| compound | symmetry | functional | mean atomic volume [Å³/atom] | experiment |
|---|---|---|---|---|
| RbGaCl4 (rubidium tetrachlorogallate) | Pnma | r²SCAN+rVV10 | 29.5 | volume = 30.68 Å³/atom (293 K, diffraction) |